Q: What does rev-vdW-DF2 give for H6SeSBr2 (space group R3m)?
A: The atomic volume is 15.7 Å³/atom.

Task: estimate the PET-OMat-S (machine-learned potential) result for Cu3V (space group Fm-3m).
Answer: VRH shear modulus G 51.62 GPa, Young's modulus E in the Hill approximation 139.6 GPa, C11 176.3 GPa, C12 148.5 GPa, C44 113.8 GPa and isotropic Poisson ratio (VRH) 0.352

Q: What does TPSS give for cinnabar (HgS) (at 2 gigapascals)?
A: The calculated band gap is 1.30 eV.
When HgS (P3221) at ambient pressure is measured, the band gap is 2.0 eV.

Q: What does HSE06 give for Lu2MgB6 (space group P6/mmm) (P6/mmm atomic arrangement with 33% mixed pairs) (remark: doubtful: it includes the strain energy of another functional's geometry)?
A: The ΔE relative to the P6/mmm ordered structure (67% unlike pairs) is 8.796 meV atom⁻¹.

Task: estimate the vdW-DF-cx result for GeHfO3 (space group R3m).
Answer: formation energy per atom -2.65 eV atom⁻¹

Q: What does HSE06 give for Re7Nb2 (space group P-3m1) (constrained to the V2Re7 lattice)?
A: The calculated band gap is 0.00 eV.

Task: estimate the r²SCAN result for Bi2In2Au5Co (space group P3m1).
Answer: atomic volume 21.9 Å³/atom

Task: estimate the r2SCAN+D3(BJ) result for BiOF (space group P3m1) (remark: doubtful: two programs disagree under rev-vdW-DF2).
Answer: c lattice constant 4.196 Å

Task: estimate the r²SCAN result for HgZn2S2Te (space group I-4m2) (at 1.5 gigapascals).
Answer: electron band mass 0.11 m_e

Task: estimate the PET-OMat-S+D3(BJ) (machine-learned potential) result for Zr2TiS5Se (space group Cm) (remark: without LO-TO splitting).
Answer: ω_max(Γ) 344 1/cm

Task: estimate the TASK result for MoAgP2S6 (space group P2/c).
Answer: density of electronic states g(E) within roughly 0.4 eV on either side of the Fermi level 0.160 states/eV per atom

Q: What does HSE06 give for SnK2SeTe (space group P21/m) (+2.25% [010] uniaxial strain)?
A: The atomic volume is 40.4 Å³/atom.

Q: What does rVV10 give for CdCr2C (space group Cm) (++− spin pattern) (remark: doubtful)?
A: The magnetic moment is 0.02 μ_B/atom.

Task: estimate the r2SCAN+D3(BJ) result for C12H10N2Te2 (space group P1).
Answer: atomic volume 11.7 Å³/atom

Task: estimate the TPSS result for RuTiHf2 (space group P4/mmm) (biaxially strained by -0.75% in the (001) plane).
Answer: density of electronic states g(E) within roughly 0.2 eV on either side of the Fermi level 1.239 states/eV per atom, Fermi-surface average of v_F 2.989 10⁵ m/s, strain-induced change in total energy 1.716 meV atom⁻¹ and mean in-plane stress σ_∥ (positive = tensile) -1.704 GPa

Q: What does r²SCAN give for BiPO4 (space group Cmcm)?
A: The atomic volume is 14.2 Å³/atom.
As measured, BiPO4 (P21/m) has a volume of 13.44 Å³/atom (diffraction).